Computed values

At the DFT (PBE) level, trigonal GeSiCSn [P3m1] (uniaxially strained by -2.4% along [11-20]) shows a mean atomic volume of 18.7 Å³ per atom.

At the DFT-LDA level, orthorhombic RuTa2NbO8 (ruthenium tantalum niobium oxide) [Cmmm] shows a mean atomic volume of 11.3 Å³ per atom.

According to PW91, AgInSi [I4mm] has a mean atomic volume of 20.0 Å³ per atom.

According to r2SCAN meta-GGA, cubic intermetallic PtTl4 [Im-3m] has a mean atomic volume of 29.2 Å³ per atom.

At the PET-OMAD-S (machine-learned potential) level, hexagonal Sc2AgTiN4 (scandium silver titanium nitride) [P-6m2] ((0001) biaxial strain, ε = -0.5%) shows a mean atomic volume of 12.6 Å³ per atom.

At the DFT (PBEsol) level, rhombohedral Na2F3 (sodium fluoride) [R-3c] shows a mean atomic volume of 14.1 Å³ per atom.

At the DFT (PBEsol) level, CoAs [P63/mmc] shows a mean atomic volume of 13.3 Å³ per atom. Measurements on CoAs (Cmcm) find a volume of 13.43 Å³/atom (diffraction).

At the PET-OMat-S (machine-learned potential) level, hexagonal VBC [P-6m2] shows a mean atomic volume of 7.7 Å³ per atom.

According to DFT (PBE), orthorhombic TiNbO4 (titanium niobium oxide) [Pca2_1] ((100) biaxial strain, ε = -1.2%) has a mean atomic volume of 11.6 Å³ per atom.

According to PET-OMat-S (machine-learned potential), tetragonal Y2GeMoS8 [I-4m2] ((001) biaxial strain, ε = -2%) has a mean atomic volume of 24.6 Å³ per atom.

According to revPBE, monoclinic ZrMoO5 (zirconium molybdenum oxide) [Pm] has a mean atomic volume of 14.3 Å³ per atom.

According to MACE-MPA-0+D3(BJ) (machine-learned potential), monoclinic LaScTa2O8 (lanthanum scandium tantalum oxide) [Cm] has a mean atomic volume of 13.5 Å³ per atom.

According to PET-MAD-S 1.6 (machine-learned potential), rhombohedral Ga2In3As5 (gallium indium arsenide) [R3m] has a mean atomic volume of 26.2 Å³ per atom.

At the DFT (PBE) level, rhombohedral V2O3 (vanadium oxide) [R-3m] shows a mean atomic volume of 18.9 Å³ per atom. As measured, V2O3 (R-3c) has a volume of 9.91 Å³/atom (diffraction).

According to MS2, hexagonal intermetallic PtAu [P-6m2] (uniaxially strained by +0.5% along [0001]) has a mean atomic volume of 15.9 Å³ per atom.

According to DFT (PBEsol), 3R-CuAlO2 has a mean atomic volume of 9.9 Å³ per atom. As measured, CuAlO2 (R-3m) has a volume of 10.04 Å³/atom (diffraction).